Simulation summary

Within PET-OMat-S (machine-learned potential), MgTe [F-43m] is found to have a cell volume per atom of 35 Å³/atom. Measurements on MgTe (P63mc) find a volume of 33.00 Å³/atom (diffraction).

Mg4HfTiSe8 [P2221, No. 17] was studied in PBEsol+U, where its mh* (harmonic average over directions) equals 0.544 m_e.

Within PET-OMat-S+D3(BJ) (machine-learned potential), hexagonal La2O3 [P-3m1] (-3% biaxial strain in the (0001) plane) is found to have a ΔE vs. the undeformed cell of 21.49 meV per atom and a mean in-plane stress (negative in compression) of -7.351 GPa.

hcp Ta [P63/mmc] was studied in LDA, where its cell volume per atom equals 18 Å³/atom. Measurements on Ta (P-421m) find a volume of 18.34 Å³/atom (diffraction).

Within PBE, FeSbAs [Pmn21, No. 31] ((001)-plane biaxial strain: +0.5%) (remark: without LO-TO splitting) is found to have an ω_max(Γ) of 293 cm^-1.

Within PBEsol, BaCa2PbO [P4/mmm, No. 123] is found to have a lowest zone-centre optic mode frequency (negative when imaginary) of 52.31 cm^-1.

Within r2SCAN, CaNb2O6 [Fm-3m] is found to have a cell volume per atom of 14 Å³/atom. Measurements on CaNb2O6 (Pbcn) find a volume of 12.41 Å³/atom (diffraction).

Within r2SCAN, cubic LaAlO3 is found to have a calculated energy band gap of 3.8 eV. Experimentally, LaAlO3 (R-3c) has a band gap of 5.6 eV (single crystal, optical measurement).

Within vdW-DF-C09, MnNiCl4 [Cmmm, No. 65] is found to have a magnetic moment per atom of 0.5 μB per atom.

BaPbSn2O6 [Amm2, No. 38] ((001)-plane biaxial strain: +1.6%) was studied in PBE, where its lattice parameter a equals 8.446 Å, its unit cell dimension b equals 5.973 Å, its c equals 5.860 Å, its density equals 7.616 g/cm^3, its average nearest-neighbor distance ⟨dNN⟩ equals 2.197 Å and its minimum distance from Pb to its nearest neighbors equals 2.407 Å.

Within PBEsol, W3MoO12 [P4mm, No. 99] is found to have a lattice parameter a of 7.525 Å, a c of 3.937 Å, a density of 6.252 g/cm^3 and an average nearest-neighbor distance ⟨dNN⟩ of 1.826 Å.

Mg2CdO3 [Immm, No. 71] ((001)-plane biaxial strain: -1.5%) was studied in PBEsol, where its cell volume per atom equals 11 Å³/atom.